DFT results

formula & space group & system & measured & theory & result \\
\hline
Bi$_2$O$_2$S & R$\bar{3}$m, no. 166 & at the lattice parameters of Bi$_2$O$_2$Se & - & PBE+D3(BJ) & nearest-neighbor distance averaged over all atoms 2.444 Å; average nearest-neighbor distance at the 6-coordinate S site 2.943 Å \\
InN & - & - & C12 104 GPa (298 K); InN (P63mc): C11 225 GPa (film, grazing-incidence inelastic x-ray scattering), C13 108 GPa (film, grazing-incidence inelastic x-ray scattering), C33 265 GPa (film, grazing-incidence inelastic x-ray scattering) & PBEsol & modulus of rigidity (Hill average) 53.32 GPa; VRH-averaged elastic modulus E 141.3 GPa; c$_{11}$ 213.2 GPa; c$_{12}$ 107.2 GPa; c$_{13}$ 88.03 GPa; c$_{33}$ 222.4 GPa \\
InI & - & 2D form, +1.6% in-plane biaxial strain & - & PBE & EA 2.72 eV \\
Hf$_2$Ag & I4/mmm, no. 139 & - & - & PBEsol & electronic DOS in a window of about ±0.2 eV centered on the Fermi energy 0.409 states/eV per atom; mean carrier speed at the Fermi energy 4.822 10⁵ m/s \\